DFT results

formula & symmetry & case & theory & remark & result & expt. \\
\hline
GaAs & - & +0.8% [110] uniaxial strain & DFT-PBE & without LO-TO splitting & highest-frequency Γ mode without LO–TO splitting 250 cm^-1 & unstrained GaAs (F-43m): highest zone-centre phonon = 269.1 cm⁻¹ (polycrystal, 295 K, micro-Raman) \\
ordered GaP$_{0.25}$As$_{0.75}$ & Pmm2 & - & DFT (LDA) & - & volume per atom 22 Å3/atom & - \\
MgCu$_{2}$ & Fd$\bar{3}$m & at 20 gigapascals & DFT-PBEsol & - & unit cell dimension a 6.627 Å; crystal density 6.910 g/cc; mean NN distance 2.478 Å; minimum first-shell coordination distance d$_{min}$ of Cu 2.343 Å; distance from Cu to its farthest first-shell neighbor 2.343 Å; volume change -12.98 % & MgCu2 (Fd-3m) at ambient pressure: density = 5.7924 g/cm³ (single crystal, 200 K); MgCu2 (cubic Laves, MgCu2 type, Fd-3m) at ambient pressure: a = 7.05 Å \\
Ti$_{3}$Fe$_{5}$ & Im$\bar{3}$m & biaxial ε$_{∥}$ = -3%, (001) plane & DFT-r2SCAN & doubtful & total magnetic moment per atom 0.7 μB per atom & - \\
Mn$_{2}$HgSeTe$_{2}$ & P3m1 & - & SevenNet-0 (machine-learned potential) & not the ground state & min. optical phonon freq. at Γ (imag. as negative) 21.62 cm^-1 & - \\
MgZn$_{2}$O$_{3}$ & P3m1 & biaxial ε$_{∥}$ = +1.5%, (10$\bar{1}$0) plane & rigid-ion Morse (force field) & - & volume per atom 12 Å3/atom & - \\
CaMgZn$_{4}$As$_{4}$ & P2/m & biaxial ε$_{∥}$ = -3.6%, (001) plane & PBEsol+D3(BJ) & without LO-TO splitting & highest-frequency Γ mode without LO–TO splitting 279 cm^-1 & - \\
ordered Ge$_{0.625}$Si$_{0.375}$ & P3m1 & - & DFT-PBE & - & volume per atom 23 Å3/atom & - \\
Sr$_{3}$CaHF$_{7}$ & Amm2 & - & DFT-PBEsol & - & volume per atom 15 Å3/atom & - \\
HfSiC$_{2}$ & P6$_{3}$mc & - & SevenNet-0 (machine-learned potential) & - & bulk modulus 193 GPa & - \\
HfSeO$_{5}$ & Pnma & - & DFT-PBEsol & - & theoretical VBM–CBM gap 2.7 eV & - \\
MgGeN2 & P21/c & - & RPBE & - & volume per atom 13 Å3/atom & - \\
AlGaZnO4 & R3m & - & PBEsol+D3(BJ) & without LO-TO splitting & highest-frequency Γ mode without LO–TO splitting 748 cm^-1 & - \\
WMoO6 & Imma & - & DFT-PBEsol & without LO-TO splitting & highest-frequency Γ mode without LO–TO splitting 1035 cm^-1 & - \\
MnCoF$_{4}$ & Cmmm & +1.6% [100] uniaxial strain & DFT-PBE & - & theoretical VBM–CBM gap 0.0 eV & - \\
CuGaF$_{4}$ & R$\bar{3}$m & - & SevenNet-0 (machine-learned potential) & - & elastic tensor component C$_{11}$ 88.61 GPa; elastic tensor component C$_{12}$ 117.3 GPa; elastic tensor component C$_{13}$ 89.46 GPa; elastic tensor component C$_{33}$ 129.1 GPa; elastic tensor component C$_{44}$ 9.21 GPa & - \\
ScGaN2 & P3m1 & -2% biaxial strain in the (11-20) plane & DFT-PBE & - & volume per atom 13 Å3/atom & - \\
CuCo & P$\bar{6}$m2 & - & DFT-PBE & - & volume per atom 11 Å3/atom & - \\
CaMgFeH$_{6}$ & F$\bar{4}$3m & - & DFT-PBE & doubtful & hole effective mass (harmonic mean over directions) 7.468 mₑ & - \\
FeSi-type RuSi & P2$_{1}$3 & - & DFT-PBE & - & unit cell dimension a 4.740 Å; crystal density 8.056 g/cc; mean NN distance 2.400 Å; minimum pair distance r$_{min}$ around Ru sites 2.400 Å & a = 4.707 Å (B20), density = 8.3 g/cm³ (cubic, T^4) \\
InAs & - & - & HSE03 & - & theoretical VBM–CBM gap 0.3 eV & band gap = 0.36 eV (cubic, 300 K) \\
alpha-CaF$_{2}$ & - & at 2.5 gigapascals & GW (G₀W₀@PBE) & - & theoretical lowest direct band-gap energy E$_{dir}$ 11.21 eV & CaF2 (Fm-3m) at ambient pressure: smallest direct gap = 12.1 eV (far-UV reflectance) \\
ordered Sn$_{2.5}$Ge$_{1.5}$Pb & Cm & - & PET-MAD-S 1.6 (machine-learned potential) & - & formation energy per atom 0.1 eV/atom & - \\
Ge3Si & P3m1 & +1.5% biaxial strain in the (0001) plane & DFT-r2SCAN & - & strain perpendicular to the (0001) plane -0.409 % & - \\
MnSbO$_{3}$ & R3m & (0001) in-plane biaxial strain of -3%, no out-of-plane cell relaxation & DFT-PBEsol & - & mean NN distance 1.944 Å; minimum first-shell coordination distance d$_{min}$ of Sb 2.089 Å; distance from Sb to its farthest first-shell neighbor 2.089 Å & - \\
Ga$_{4}$P$_{3}$N & P$\bar{4}$3m & - & DFT (LDA) & - & Hill shear modulus 60.82 GPa; E$_{VRH}$ 153.0 GPa; elastic tensor component C$_{11}$ 162.7 GPa; elastic tensor component C$_{12}$ 76.56 GPa; elastic tensor component C$_{44}$ 76.62 GPa; Poisson's ratio from the Hill-averaged bulk and shear moduli 0.258 & - \\
Sr3CdF8 & Pm-3m & - & PW91 & - & theoretical lowest direct band-gap energy E$_{dir}$ 4.840 eV & - \\
rock salt ZrN & Fm$\bar{3}$m & - & DFT-PBEsol & - & formation energy per atom -2.0 eV/atom & formation enthalpy = -87 kcal/mol, or -1.89 eV/atom (298 K) \\
ordered Al$_{0.5}$In$_{0.5}$N & R$\bar{3}$m & +2.25% [0001] uniaxial strain & DFT (LDA) & - & strain energy per atom 7.099 meV per atom; uniaxial stress (+ tensile, − compressive) 10.16 GPa & - \\
SrSbP & P4/nmm & - & DFT-PBEsol & - & volume per atom 28 Å3/atom & - \\
Hf5CP4 & R-3m & - & DFT-PBE & - & density of states within about 0.2 eV of the Fermi energy 0.346 states/eV per atom & - \\
ordered KCl$_{0.5}$Br$_{0.5}$ & R$\bar{3}$m & biaxial ε$_{∥}$ = +1.5%, (0001) plane & DFT-PBEsol & - & strain energy per atom 0.581 meV per atom; average in-plane normal stress (+ tensile, − compressive) 0.343 GPa & - \\